| Compound | Symmetry | Case | expt. | Functional | Remark | Atomic volume [Å^3/atom] |
|---|---|---|---|---|---|---|
| Sr2FeTaO6 | P4/mmm | - | Sr2FeTaO6 (P21/c): volume 12.57 Å³/atom (diffraction) | WC | - | 12.4 |
| Ce1 Pd2 Si2 | I4/mmm | - | - | PBEsol | - | 17.1 |
| Cd1 Mg1 S1 Se1 | P3m1 | biaxial ε∥ = -0.8%, (10-10) plane | - | SevenNet-l3i5 (machine-learned potential) | - | 26.3 |
| Ga2 In3 N6 Sb1 | P3m1 | - | - | PBE | - | 15.1 |
| Mg1 O5 Zn4 | R3m | - | - | MACE-MPA-0+D3(BJ) (machine-learned potential) | - | 12.1 |
| Sn2GeSi3P8 | Pm | - | - | PBEsol | - | 23.7 |
| ZrSiTe | P4/nmm | -3% uniaxial strain along [110] | unstrained ZrSiTe (P4/nmm): volume 21.58 Å³/atom (diffraction) | LDA | - | 20.5 |
| MgZnW2O8 | P2 | +1% biaxial strain in the (001) plane | - | MACE-MPA-0 (machine-learned potential) | - | 11.7 |
| Bi1 Sb1 Se3 | R3m | -0.5% uniaxial deformation along [11-20] | - | PBE+D3(BJ) | - | 27.1 |
| Be4 Cu1 P3 | P-6m2 | at p = 1 GPa | - | r2SCAN | - | 12.7 |
| MnP-type FeP | - | - | volume 11.80 Å³/atom (diffraction) | PBEsol | - | 10.9 |
| W2MoCrN4 | P3m1 | +1% biaxial strain in the (10-10) plane | - | PBE | doubtful | 9.9 |
| Al1 Ti1 | P4/nmm | +1% uniaxial deformation along [110] | - | r2SCAN | - | 16.3 |
| Al2 As1 In1 P2 | Imm2 | - | - | GFN1-xTB (tight binding) | - | 22.9 |
| Ge1 Si1 | P6_3/mmc | - | - | PBE | - | 18.4 |
| Al2 Hf3 Pt1 Ti3 | Amm2 | - | - | PBE | - | 18.8 |
| zinc blende AlP | - | -1.5% uniaxial deformation along [001] | - | GFN1-xTB (tight binding) | - | 21.4 |
| cubic perovskite LaAlO3 | - | -1.5% uniaxial deformation along [111] | unstrained LaAlO3 (Pm-3m): volume 11.08 Å³/atom (diffraction) | PBEsol | - | 10.7 |
| Gd2ZnTiO6 | P21/c | - | - | PBE+U | - | 12.0 |
| PdFeZn2 | P4/mmm | - | - | PBE | - | 13.7 |
| Hf1 Zr1 | P-6m2 | at p = 6 GPa | - | PBEsol | - | 21.0 |
| TaMoS2Se2 | P3m1 | +3% biaxial strain in the (0001) plane | - | PBE+D3(BJ) | - | 20.3 |
| Mn1 O6 Se2 | P2_1/c | +1.5% uniaxial deformation along [001] | - | PBEsol | - | 13.7 |
| Cd2 S1 Te1 | R3m | at p = 1.5 GPa | - | optB88-vdW | - | 29.7 |